According to HSE06+D3(BJ), the point defect Li_i× in ordered InSe0.75S0.25 (Pmm2) (calculated in a cell of 32 atoms) has a calculated largest eigenvalue gap in the neighborhood of the Fermi level of 1.187 eV and a calculated gap between the highest occupied and lowest unoccupied levels of 0.000 eV.

At the PBE0 level, the point defect Te_Se (site 1 of 2) in ε-indium(II) selenide (1 in every 16 substituted) shows a calculated largest eigenvalue gap in the neighborhood of the Fermi level of 1.779 eV and a calculated gap between the highest occupied and lowest unoccupied levels of 1.779 eV. In the lab, undoped InSe (P-6m2) shows a band gap of 1.31 eV (4 K, near-band-edge photoluminescence peak).

According to DD-r²SCANH, the point defect Ta_W in Mg3WN4 (Pmn21) (1 in every 4 substituted) (remark: doubtful: the run may have ended in a false, metastable or unconverged electronic or spin state) has a calculated largest eigenvalue gap in the neighborhood of the Fermi level of 4.239 eV, a calculated gap between the highest occupied and lowest unoccupied levels of 0.000 eV and a max. atomic spin moment m_s of 0.207 μB.

At the HSE06 level, the point defect Pb_K in K2AuMnBr6 (P-1) (1 in every 6 substituted) shows a calculated largest eigenvalue gap in the neighborhood of the Fermi level of 1.984 eV, a calculated gap between the highest occupied and lowest unoccupied levels of 0.797 eV, a total spin magnetic moment of the cell of 13 μB and a max. atomic spin moment m_s of 4.585 μB.

At the PBEsol level, SrCa3O4 (Pm-3m) shows a calculated largest eigenvalue gap in the neighborhood of the Fermi level of 3.227 eV and a calculated gap between the highest occupied and lowest unoccupied levels of 3.227 eV.

According to HSE06, MnB2SnO6 (R-3) has a calculated largest eigenvalue gap in the neighborhood of the Fermi level of 4.096 eV, a calculated gap between the highest occupied and lowest unoccupied levels of 4.096 eV and a max. atomic spin moment m_s of 4.513 μB.

At the HSEsol level, ZrS3 (P21/m) shows a calculated largest eigenvalue gap in the neighborhood of the Fermi level of 1.891 eV and a calculated gap between the highest occupied and lowest unoccupied levels of 1.891 eV. As measured, it has a band gap of 2.0 eV (roughly, at an unstated temperature).

According to revTPSS, the point defect H_i× in CsC2O2 (C2/m) (calculated in a cell of 40 atoms) (remark: doubtful) has a calculated largest eigenvalue gap in the neighborhood of the Fermi level of 1.323 eV.